Nb2Zr2N3 (niobium zirconium nitride) (I4/mmm), +3.6% strain applied along the [110] axis by DFT-LDA -> density of states within about 0.2 eV of the Fermi level 0.470 states/eV per atom
Sr2PbMnO6 (P-3m1) by DFT (PBEsol) (remark: not the ground state) -> magnetic moment 0.30 μB per atom
CrMoN2 (chromium molybdenum nitride) (P-3m1), +2.25% strain applied along the [1-100] axis by DFT-LDA -> density of states within about 0.2 eV of the Fermi level 0.669 states/eV per atom, mean Fermi velocity 4.361 10⁵ m/s
iron oxychloride (P2/c) by rev-vdW-DF2 -> shortest distance from Cl to its first shell of neighbours 2.347 Å, longest distance from Cl to its first shell of neighbours 2.347 Å
Pb2ZrSnO6 (Pmm2) by DFT (PBEsol) -> volume 14.1 Å³ per atom
hafnium tritelluride, two-dimensional structure by DFT (PBE) (remark: doubtful: the k-mesh, or the interpolation on it, may be too coarse) -> work function 5.04 eV
Hg2AsBr (P3m1) by PET-OMat-S (machine-learned potential) (remark: without LO-TO splitting) -> highest zone-center phonon 185 cm⁻¹
CsLiClBr (R3m), at 0.5 GPa by WC -> electron effective mass 0.40 electron masses
19H-silicon carbide by PET-MAD-S 1.6 (machine-learned potential) -> volume 10.4 Å³ per atom; vs lab value: volume 10.34 Å³/atom (diffraction)
L12 TiAl3 (Pm-3m) by DFT (PBE) -> density of states within about 0.2 eV of the Fermi level 0.588 states/eV per atom, mean Fermi velocity 5.170 10⁵ m/s
Hf2NbTi3C6 (hafnium niobium titanium carbide) (C2/m), -1.2% equibiaxial strain in (001) by MACE-MPA-0 (machine-learned potential) -> energy relative to the unstrained cell 6.393 meV/atom, mean in-plane stress, positive in tension -7.775 GPa
In2AsP (P3m1), +2% biaxial strain in the (0001) plane, other dimensions held by PET-OMat-S (machine-learned potential) -> energy relative to the unstrained cell 8.593 meV/atom, mean in-plane stress, positive in tension 2.341 GPa
TiNbN2 (titanium niobium nitride) (P-6m2), keeping the HfNbN2 lattice by DFT (PBE) -> calculated band gap 0.00 eV
zinc selenide (P4/nmm), +3% equibiaxial strain in (001) by PBEsol+D3(BJ)-ATM -> calculated band gap 0.94 eV; vs lab value: unstrained ZnSe (F-43m): band gap 2.7 eV (bulk)
Cd6RuPtC2 (cadmium ruthenium platinum carbide) (P4/mmm) by DFT (PBEsol) -> volume 17.1 Å³ per atom
BaCa3O4 (barium calcium oxide) (C2/m) by DFT (PBE) -> formation energy -2.75 eV per atom